Simulation summary

HSE06 hybrid DFT run on tripotassium phosphide (K3P) (P6_3/mmc, No. 194), +1.2% isotropic strain within the (0001) plane finished: computed lowest direct bandgap = 0.840 eV
HISS run on ordered CaS0.75Se0.25 (P4/mmm, No. 123), pressurized to 1 GPa finished: computed lowest direct bandgap = 3.667 eV
HSE06 hybrid DFT run on ordered Si0.875Ge0.125 (I-42m, No. 121) finished: computed lowest direct bandgap = 1.260 eV
SCAN0 run on Au1 Cu1 In2 O4 (P-6m2, No. 187) finished: computed lowest direct bandgap = 3.617 eV
HISS run on ordered In0.8Al0.2Sb (R3m, No. 160) finished: computed lowest direct bandgap = 1.008 eV, harmonic average of the effective mass of holes over crystal directions = 0.117 m_e
DFT-LDA run on Hg1 Na2 S2 (I4/mmm, No. 139), lattice parameters set to Na2HgSe2 values finished: computed lowest direct bandgap = 1.666 eV
r²SCAN+rVV10 run on SrI2 (R-3m) finished: computed lowest direct bandgap = 4.533 eV
GW (G0W0 from PBE) run on Ag1 O2 Sc1 (P6_3/mmc, No. 194), +1% isotropic strain within the (0001) plane finished: computed lowest direct bandgap = 4.052 eV
B1WC run on ordered Cd0.6Zn0.4S0.2Te0.8 (Cm, No. 8) finished: computed lowest direct bandgap = 1.527 eV
HSE06 hybrid DFT run on Bi1 Li1 O6 Ti2 (P4mm, No. 99) finished: computed lowest direct bandgap = 4.538 eV
HISS run on In5AlP6 (P3m1) finished: computed lowest direct bandgap = 2.241 eV, harmonic average of the effective mass of holes over crystal directions = 0.286 m_e
LDA+U run on Li1 O2 V1 (P6_3/mmc, No. 194) finished: computed lowest direct bandgap = 1.422 eV
HSE06+D3(BJ) run on HfSnS4 (P-3m1), +1% biaxial strain in the (0001) plane finished: computed lowest direct bandgap = 2.611 eV
MS0 run on ordered In0.25Ga0.75P0.75As0.25 (R3m, No. 160), (0001) biaxial strain, ε∥ = -1.5%, ε⊥ = 0 (remark: doubtful: the differences between the cells may be largely numerical noise or rounding) finished: computed lowest direct bandgap = 0.755 eV
HSE12s run on Bi1 Cs1 Na2 (Pmmn, No. 59), uniaxial [010] strain of -1.5% finished: computed lowest direct bandgap = 0.468 eV
HSE06 hybrid DFT run on Al6 Si5 (R-3c, No. 167) finished: computed lowest direct bandgap = 1.376 eV
r²SCAN0 run on Cl1 F6 Rb1 (R-3m, No. 166) finished: computed lowest direct bandgap = 5.441 eV
HSE06 hybrid DFT run on Br2 Cs1 In1 (R-3m, No. 166) finished: computed lowest direct bandgap = 3.685 eV
HSE06 hybrid DFT run on B1 Ga3 P4 (R3m, No. 160), uniaxial [0001] strain of +2% finished: computed lowest direct bandgap = 1.645 eV
GW (G0W0 from PBE) run on Sr2CaSe3 (P-3m1) finished: computed lowest direct bandgap = 4.277 eV
GW (G0W0 from PBEsol) run on I1 O2 Pb1 Sb1 (I4mm, No. 107) finished: computed lowest direct bandgap = 2.603 eV [lab value: I1 O2 Pb1 Sb1 (alloy, I4/mmm): band gap 2.48 eV (UV/Vis diffuse reflectance)]
DFT (PBEsol) run on Al1 Ga1 Mg1 S2 Se1 Te1 (P1, No. 1), +0.8% isotropic strain within the (001) plane finished: computed lowest direct bandgap = 2.062 eV
HSE06 hybrid DFT run on lanthanum fluoroselenide (LaSeF) (P4/nmm, No. 129), lattice parameters set to YSeF values finished: computed lowest direct bandgap = 1.282 eV [lab value: unstrained LaSeF (P4/nmm): band gap 2.3 eV (powder, diffuse reflectance)]
r2SCAN meta-GGA run on N5 Nb2 Ta1 (Cmc2_1, No. 36) finished: computed lowest direct bandgap = 1.417 eV
r2SCAN meta-GGA run on Cd2SrO3 (P-3m1) finished: computed lowest direct bandgap = 1.388 eV
HSE06 hybrid DFT run on Mg3 Se2 Te1 (Imm2, No. 44) finished: computed lowest direct bandgap = 2.984 eV
HSE06 hybrid DFT run on ordered Li3As0.5P0.5 (P-6m2, No. 187) finished: computed lowest direct bandgap = 2.791 eV
optB88-vdW run on c-boron monophosphide, uniaxial [001] strain of -0.8% finished: computed lowest direct bandgap = 3.411 eV [lab value: BP (F-43m): smallest direct gap 4.25 eV (film, photo- and electroreflectance)]
HSE03 run on cristobalite-like boron orthophosphate finished: computed lowest direct bandgap = 9.458 eV
DFT (PBEsol) run on Cs2AuCl (Cmcm), +1.2% biaxial strain in the (001) plane finished: computed lowest direct bandgap = 0.400 eV
CAM-B3LYP run on RbCa2TaO5 (Immm) finished: computed lowest direct bandgap = 8.139 eV
DFT (PBEsol) run on rock salt burnt lime, -1% isotropic strain within the (110) plane finished: computed lowest direct bandgap = 3.846 eV [lab value: unstrained CaO (NaCl type, Fm-3m): smallest direct gap 6.88 eV (single crystal, 2 K, direct gap at X point)]